First-principles data

[PBEsol] TaNi6Sn intermetallic (P4/mmm, no. 123), on the lattice of TaPt6Sn (remark: without LO-TO splitting): highest zone-center phonon = 166 cm⁻¹
[SevenNet-0 (machine-learned potential)] Pd6Au2CdAg3 intermetallic (I4mm, no. 107) (remark: without LO-TO splitting): highest zone-center phonon = 166 cm⁻¹
[PBEsol] Ag3As11 (silver arsenide) (Cm, no. 8), +2% biaxial strain in the (001) plane (remark: without LO-TO splitting): highest zone-center phonon = 264 cm⁻¹
[PET-OMat-S (machine-learned potential)] Ti3Cu intermetallic (Immm, no. 71) (remark: without LO-TO splitting): highest zone-center phonon = 274 cm⁻¹
[PET-MAD-S 1.6 (machine-learned potential)] WIr2Si2 (tungsten iridium silicide) (P-3m1, no. 164) (remark: doubtful: it relaxed to a cell whose proportions differ from the given one's by over 8%; without LO-TO splitting): highest zone-center phonon = 396 cm⁻¹
[PET-OMat-S (machine-learned potential)] TaIrSi (tantalum iridium silicide) (F-43m, no. 216) (remark: without LO-TO splitting): highest zone-center phonon = 284 cm⁻¹
[GFN1-xTB (tight binding)] PbSiGe6 (I-4, no. 82), +2% biaxial strain in the (001) plane (remark: without LO-TO splitting): highest zone-center phonon = 265 cm⁻¹
[PBEsol] ZnSe (zinc monoselenide) (R3m, no. 160) (remark: without LO-TO splitting): highest zone-center phonon = 242 cm⁻¹; vs experiment: ZnSe (zinc blende, F-43m): highest zone-centre phonon = 205 cm⁻¹ (powder, 300 K, Raman scattering)
[rVV10] BiAsTe2S (P2/m, no. 10), on the lattice of BiSbTe2S (remark: without LO-TO splitting): highest zone-center phonon = 210 cm⁻¹
[r2SCAN] MgHgTe2 (magnesium mercury telluride) (Pmn21, no. 31), at 2 GPa (remark: without LO-TO splitting): highest zone-center phonon = 280 cm⁻¹
[r2SCAN] TiSe2 (titanium(IV) selenide) (Fd-3m, no. 227), on the lattice of TiS2 (remark: without LO-TO splitting): highest zone-center phonon = 348 cm⁻¹
[PBEsol] Mg3Zn3Se4Te2 (P3m1, no. 156) (remark: without LO-TO splitting): highest zone-center phonon = 306 cm⁻¹
[MACE-MPA-0 (machine-learned potential)] Al4N3P (P3m1), at 9 GPa (remark: without LO-TO splitting): highest zone-center phonon = 778 cm⁻¹
[LDA] MoOBr2I2 (C2/m, no. 12), -0.75% biaxial strain in the (001) plane (remark: without LO-TO splitting): highest zone-center phonon = 633 cm⁻¹
[EAM (force field)] TiMo7 (P4/mmm), -3% biaxial strain in the (001) plane (remark: without LO-TO splitting): highest zone-center phonon = 313 cm⁻¹
[HSE12s] spinel nickel orthogermanate, at 8 GPa (remark: without LO-TO splitting): highest zone-center phonon = 839 cm⁻¹